DFT results

According to r²SCAN+D3(BJ), β-InSe in P63/mmc (-1% uniaxial strain along [11-20]) has a calculated minimum direct band gap of 0.942 eV. As measured, unstrained InSe (P63/mmc) has a band gap of 1.27 eV (300 K, optical absorption).
At the DFT-r2SCAN level, two-layer pseudowollastonite (CaSiO₃) (under uniaxial strain of +1.2% in the [001] direction) shows a calculated minimum direct band gap of 5.465 eV.
According to DFT-r2SCAN, hexagonal perovskite Ba₅Ta₄O₁₅ (under uniaxial strain of +1.6% in the [1-100] direction) has a calculated minimum direct band gap of 3.603 eV.
According to DFT-HSE06, Cd5Hg2S6Se in Imm2 (-2% uniaxial strain along [100]) has a calculated minimum direct band gap of 1.120 eV, a total energy per atom referenced to zero strain of 1.720 meV/atom and a σ_uniaxial (tensile > 0) of -1.048 GPa.
According to rSCAN, lithium indium sulfide (LiInS₂) in P3m1 has a calculated minimum direct band gap of 2.998 eV. In the lab, LiInS2 (Pna21) shows a band gap of 3.56 eV (298 K).
At the GW (G0W0 from LDA) level, CsH₂I in Pmmn (+2.4% biaxial strain parallel to (001), zero out-of-plane strain) shows a calculated minimum direct band gap of 6.548 eV.
At the HISS level, Ga₆AsSb₅ in P3m1 shows a calculated minimum direct band gap of 0.288 eV.
According to DFT-HSE06, strontium tantalum oxide (SrTa₂O₆) in P4/mmm has a calculated minimum direct band gap of 4.182 eV. In experiments on SrTa2O6 (orthorhombic, Pnma), the band gap is 4.4 eV.